Simulation summary

Task: estimate the HISS result for orthorhombic VMgO3 [No. 63] (uniaxial strain ∥ [001]: -2%).
Answer: lowest optical phonon at the zone centre (negative if imaginary) 105.3 cm⁻¹

Task: estimate the vdW-DF-cx result for monoclinic Ti3S4Se2 [No. 8] (remark: doubtful: it includes the strain energy of another functional's geometry).
Answer: formation energy -1.47 eV/atom

Q: What does r2SCAN give for monoclinic LaAcCs2S3O [No. 6]?
A: The static dielectric constant is 18.6.

Task: estimate the PBEsol result for monoclinic Ga2Al2GeO8 [No. 12].
Answer: static dielectric constant 9.9

Q: What does r2SCANh give for cubic AlGa3Sb4 [No. 215] (at p = 2 GPa)?
A: The computed smallest direct gap is 1.301 eV.

Q: What does PBEsol give for cubic Al4NbMg [No. 216]?
A: The bulk modulus is 105 GPa.

Task: estimate the PBEsol result for monoclinic NiCaBa [No. 11] (uniaxial strain ∥ [100]: -1%).
Answer: lowest optical phonon at the zone centre (negative if imaginary) 51.04 cm⁻¹

Task: estimate the PBEsol result for rhombohedral W4V [No. 166].
Answer: elastic constant C33 466.6 GPa, elastic constant C44 145.1 GPa, Drude plasma energy (mean over directions) 6.955 eV, Drude plasma energy (in the basal plane) 7.081 eV, Drude plasma energy (along c) 6.698 eV and resistivity times mean free path, ρλ (mean over directions) 8.850 10⁻¹⁶ Ω m²

Q: What does HSE06 give for LuInSe2 [R3m] (+1% biaxial strain in the (0001) plane, other dimensions held)?
A: The lowest optical phonon at the zone centre (negative if imaginary) is 37.02 cm⁻¹.

Task: estimate the LDA result for trigonal Ca2SF2 [No. 164] (+1.5% shear deformation between [0001] and [1-100]).
Answer: computed band gap 3.39 eV

Task: estimate the HSE06 result for tetragonal Ni2ZrSi2 [No. 139] (-1.5% equibiaxial strain in (110)).
Answer: density of states within about 0.2 eV of the Fermi level 0.351 states/eV per atom, energy relative to the unstrained cell 6.089 meV/atom and mean in-plane stress, positive in tension -4.898 GPa

Task: estimate the LDA result for tetragonal Hf2CuP3 [No. 115].
Answer: density of states within about 0.2 eV of the Fermi level 0.353 states/eV per atom

Q: What does r2SCAN give for orthorhombic Cu3SrBaO5 [No. 38]?
A: The formation energy is -1.62 eV/atom.

Q: What does PBEsol give for K2SrMgBi2 [P-4m2] (remark: doubtful: two programs disagree under PBEsol)?
A: The static dielectric constant is 16.1.

Q: What does PBEsol give for tetragonal PbTaTi2 [No. 123]?
A: The volume is 18.2 Å³/atom.

Task: estimate the MS1 result for trigonal TiSi2Se6 [No. 162].
Answer: formation energy -0.36 eV/atom

Q: What does TM give for AlSiCN [P3m1]?
A: The computed smallest direct gap is 4.291 eV.

Task: estimate the r2SCAN result for rhombohedral WCd2MgO6 [No. 146].
Answer: bulk modulus 140 GPa

Q: What does PET-OMat-S (machine-learned potential) give for rhombohedral ZnTi2N [No. 166]?
A: The bulk modulus is 124 GPa.

Q: What does vdW-DF-C09 give for MnFe2ZnN [P4/mmm] (+2% biaxial strain in the (110) plane)?
A: The density of states within about 0.2 eV of the Fermi level is 1.012 states/eV per atom, the spin polarisation near the Fermi level is -38.78 % and the largest spin moment on one atom is 2.903 μB.

Q: What does LDA give for 1T-niobium diselenide (at p = 2 GPa)?
A: The volume is 20.0 Å³/atom.
Experimentally, NbSe2 (P-6m2) at ambient pressure has a volume of 21.56 Å³/atom (diffraction).

Q: What does PBEsol give for HfNb3S6 [R-3]?
A: The lowest optical phonon at the zone centre (negative if imaginary) is 74.57 cm⁻¹.

Q: What does SevenNet-l3i5+D3(BJ) (machine-learned potential) give for monoclinic Zn4Cd2S2TeSe3 [No. 5]?
A: The volume is 24.4 Å³/atom.

Task: estimate the r2SCAN+D3(BJ)+SOC result for tetragonal AgTi2ZrN [No. 123].
Answer: density of states within about 0.4 eV of the Fermi level 0.730 states/eV per atom

Q: What does HSE06 give for monoclinic W5Y [No. 10]?
A: The density of states within about 0.4 eV of the Fermi level is 0.511 states/eV per atom.

Q: What does PBEsol give for monoclinic Zn3MgSe2Te2 [No. 6]?
A: The lowest optical phonon at the zone centre (negative if imaginary) is 41.69 cm⁻¹.

Task: estimate the r2SCAN result for rhombohedral Ga5In3P2As6 [No. 160].
Answer: lattice constant a 4.084 Å, lattice constant c 80.46 Å, density 5.164 g/cm³, mean distance to the nearest neighbour 2.471 Å, shortest distance from P to its first shell of neighbours 2.368 Å and longest distance from P to its first shell of neighbours 2.555 Å

Task: estimate the rSCAN result for tetragonal Pd4NiCoFe2P4 [No. 121].
Answer: computed band gap 0.00 eV

Q: What does PBEsol give for orthorhombic Zn2PtZr [No. 63]?
A: The computed band gap is 0.00 eV.

Task: estimate the LDA result for tetragonal InZnPt2Sr [No. 119].
Answer: density of states within about 0.2 eV of the Fermi level 0.398 states/eV per atom

Q: What does PET-MAD-S 1.6 (machine-learned potential) give for orthorhombic CuAuSr2 [No. 38]?
A: The formation energy is -0.44 eV/atom.

Task: estimate the PBEsol result for tetragonal La4O4BrClI2 [No. 107] (remark: doubtful: it relaxed to a cell whose proportions differ from the given one's by over 8%).
Answer: bulk modulus 35 GPa